BaSrCrO$_4$ (P2$_1$/m) / r²SCAN+rVV10 / largest spin moment on one atom 1.553 μB
Sc2CoSiGe (C2/m) / DFT (PBEsol) / bulk modulus 124 GPa
chalcopyrite CuBSe$_2$ / HISS / computed band gap 2.8 eV
orthorhombic CuGeO$_3$ (Pmma), two-dimensional crystal, 2 monolayers / rVV10 (remark: not the ground state) / computed band gap 0.2 eV [experiment: bulk CuGeO3 (Pmma): optical gap 3.5 eV (roughly, at an unstated temperature, from the absorption edge)]
As$_2$O$_3$ (C2), two-dimensional crystal, number of layers: 1 / BEEF-vdW / computed smallest direct gap 4.235 eV [experiment: bulk As2O3 (monoclinic, P21/c): band gap 4.0 eV]
(10$\bar{1}$0)-oriented MgLaPd$_2$ surface (R$\bar{3}$m), 7.8 Å thick / HISS (remark: doubtful: it includes the strain energy of another functional's geometry) / surface energy 1.1 J/m²
MgMnCu2S4 (I-42m) / DFT (r2SCAN) / density of states within about 0.4 eV of the Fermi level 0.431 states/eV per atom / spin polarisation near the Fermi level 75.10 % / largest spin moment on one atom 3.757 μB
BaLaAuTe$_3$ (Cmcm), neutral lanthanum-on-gold antisite ($\mathrm{La_{Au}}$), supercell size: 36 atoms / DFT (PBEsol) (remark: doubtful: the moment doesn't fit the electron count, so bands are partly filled on this k-mesh) / net spin moment of the cell 1.211 μB / largest spin moment on one atom 0.240 μB
ZrTe$_2$ (C2/m) / DFT (PBEsol) / bulk modulus 71 GPa
TaCuGe2 (P4/nmm), neutral Ge-on-Cu antisite, 32-atom cell, from the pure elements / hybrid DFT (HSE06) (remark: doubtful: it includes the strain energy of another functional's geometry) / defect formation energy 2.6 eV
Ir$_2$CoPt (P4mm), palladium substitutional on cobalt ($\mathrm{Pd_{Co}}$), 1 out of 8 / DFT-LDA / density of states within about 0.4 eV of the Fermi level 1.220 states/eV per atom / spin polarisation near the Fermi level -11.59 % / net spin moment of the cell 9.939 μB / largest spin moment on one atom 1.348 μB
zinc-blende SiGe (F$\bar{4}$3m), vanadium substitutional on silicon, 1 out of 27 / HSE03 / computed widest gap near the Fermi level 0.817 eV [experiment: Si0.5Ge0.5 (alloy, amorphous): optical gap 1.45 eV (film, hydrogenated a-Si,Ge:H, about 50 at.% Ge, glow discharge, Tauc plot)]
(0 1 0)-oriented ZnSnO$_3$ surface (Pnc2), 15.6 Å thick / DFT (r2SCAN) / electron affinity 4.7 eV
FeNiB (Pnma) / hybrid DFT (HSE06) / density of states within about 0.4 eV of the Fermi level 0.183 states/eV per atom / spin polarisation near the Fermi level -18.69 % / largest spin moment on one atom 3.024 μB
Bi2TeO5 (Aem2) / r²SCAN+D3(BJ)-ATM / energy of formation -1.3 eV per atom
(1 0 0)-oriented YNi$_2$Zn$_4$ surface (I4/mmm), 9.5 Å thick / hybrid DFT (HSE06) / computed band gap 0.0 eV
Nb$_3$V$_5$Pd (Imm2) / MACE-MPA-0 (machine-learned potential) / volume 15 Å³ per atom
GeSi$_6$C (R3m) / MS-PBEl / density of states within about 0.2 eV of the Fermi level 0.034 states/eV per atom
Mg$_3$ZrPd$_4$ (P4/mmm), neutral palladium-on-magnesium antisite ($\mathrm{Pd_{Mg}}$) (8-fold site), 32-site supercell, all Δμ = 0 relative to the elemental phases / DFT (PBEsol) / defect formation energy 0.9 eV
Bi$_7$SbS$_{12}$ (Pm) / HSE06+D3 / computed band gap 2.0 eV
Hf$_3$Rh$_2$PdGaAl$_2$ (Amm2) / DFT (PBEsol) (remark: without LO-TO splitting) / top optical phonon 328 cm⁻¹
(1 0 0)-oriented BaNiRuGe$_2$ surface (I$\bar{4}$m2), 8.1 Å thick / BEEF-vdW / density of states within about 0.2 eV of the Fermi level 0.555 states/eV per atom
CaNb$_6$Sn$_6$ (P6/mmm), indium substitutional on tin ($\mathrm{In_{Sn}}$) (site 1 of 3), 1 out of 12 / rVV10 (remark: doubtful: it includes the strain energy of another functional's geometry) / substitution energy 0.6 eV
Mg3AuZn2 (P4/mmm), (110) surface, 9.3 Å film / DFT (r2SCAN) (remark: doubtful) / density of states within about 0.2 eV of the Fermi level 0.342 states/eV per atom